First-principles data

Crystal & Symmetry & Case & Functional & Result & measured \\
\hline
NbSeO$_4$ & P-1, No. 2 & - & r2SCAN+rVV10 & ΔE$_f$ -1.94 eV atom⁻¹ & - \\
NbCr$_2$C$_2$ & P6$_3$/mmc, No. 194 & - & DFT (r2SCAN) & largest atom-resolved magnetic moment 2.14 μB; μ_0M_s 0.00 T; magnitude of the spin polarisation P at the Fermi energy 0.00 %; E(lowest non-FM order) − E(FM) -170.7 meV per magnetic atom & - \\
Pt2ScInTe5 & C2/m & no spin & r2SCAN+rVV10 & mass per unit volume 8.41 g/cm³; cohesive energy 4.17 eV atom⁻¹; total density of states (TDOS) at E$_F$ 0.334 per eV per atom & - \\
BaMgSn$_2$Se$_6$ & P2$_1$/c, No. 14 & - & r2SCAN+rVV10 & volume per atom 30.4 Å^3/atom & - \\
Cu$_4$TaO$_4$ & P1, No. 1 & - & DFT (r2SCAN) & energy above the convex hull of competing phases 47 meV/atom & - \\
In$_2$Ge$_3$N$_4$ & P2$_1$/m, No. 11 & - & DFT (r2SCAN) & magnetic moment 0.00 μB per atom & - \\
Cr$_3$Mo$_2$O$_{12}$ & Cm, No. 8 & start: r²SCAN+U & DFT (r2SCAN+U) & Hubbard-corrected r2SCAN band gap underlying one-shot GW 0.19 eV & - \\
Li2HfTeO6 & R3 & - & QSGW with the vertex & quasiparticle band gap from QSGW including vertex corrections 6.64 eV; E$_g$^dir (QSGW + vertex) 7.03 eV & band gap = 3.98 eV (powder) \\
TaMo$_4$C & P4/mmm, No. 123 & - & DFT (r2SCAN) & ΔE$_f$ -0.13 eV atom⁻¹ & - \\
MnPd5Pt3 & P31m & - & DFT (r2SCAN) & mass per unit volume 14.43 g/cm³; energy above the convex hull of competing phases 15 meV/atom; cohesive energy 4.73 eV atom⁻¹; total density of states (TDOS) at E$_F$ 1.12 per eV per atom & - \\
niobium(III) oxide (Nb$_2$O$_3$) & R-3, No. 148 & element: Li & DFT (r2SCAN) & Li insertion capacity 165 mAh/g & - \\
Al$_2$GeO$_5$ & Cmcm, No. 63 & - & hybrid DFT (HSE06) & E (HSE06) 279 GPa; HSE06 shear modulus G 108 GPa; K$_{HSE06}$ 220 GPa; E$_{max}$ 391 GPa & - \\
Nb$_{15}$Al$_3$Sn$_2$ & P4$_2$/m, No. 84 & (211) slab & DFT (r2SCAN) & surface energy γ 2.15 J/m2 & - \\
Mg$_3$Fe$_2$CuGe$_3$ & P4/nmm, No. 129 & - & DFT (r2SCAN) & computed band gap 0.00 eV & - \\
NaAlTe$_2$ & I-42d, No. 122 & - & DFT (r2SCAN) & modulus of rigidity 8 GPa; E 21 GPa & - \\
Ca$_4$SnO$_5$ & C2/m, No. 12 & - & DFT (r2SCAN) & magnetic moment 0.00 μB per atom & - \\
CoPtSi & Pnma, No. 62 & - & DFT (r2SCAN) & mass per unit volume 12.23 g/cm³; energy above the convex hull of competing phases 80 meV/atom; cohesive energy 5.49 eV atom⁻¹; total density of states (TDOS) at E$_F$ 0.22 per eV per atom & - \\
Pb$_2$ScOsO$_6$ & C2/m, No. 12 & - & hybrid DFT (HSE06) & computed minimum direct energy gap 2.15 eV & - \\
Li5N & C2/m & - & DFT (r2SCAN) & magnetic moment 0.00 μB per atom & - \\
SrGa2BiAs & C2/m & - & r2SCAN+rVV10 & volume per atom 27.4 Å^3/atom & - \\
V$_2$CrC$_2$ & I4/mmm, No. 139 & - & DFT (r2SCAN) & E(lowest non-FM order) − E(FM) -457 meV per magnetic atom & - \\
copper pyrophosphate (Cu$_2$P$_2$O$_7$) & C2/c, No. 15 & - & r2SCAN+rVV10 & incompressibility 75 GPa & - \\
YCuO$_3$ & R-3c, No. 167 & - & r2SCAN+U & largest altermagnetic band splitting 0.10 eV; avg. altermagnetic splitting ΔE$_{avg}$ 0.021 eV; energy of the lowest non-altermagnetic order relative to the lowest altermagnetic order 138.5 meV per magnetic atom & - \\
FeSiN$_2$ & Pna2$_1$, No. 33 & - & DFT (r2SCAN) & ΔE$_f$ -0.73 eV atom⁻¹ & - \\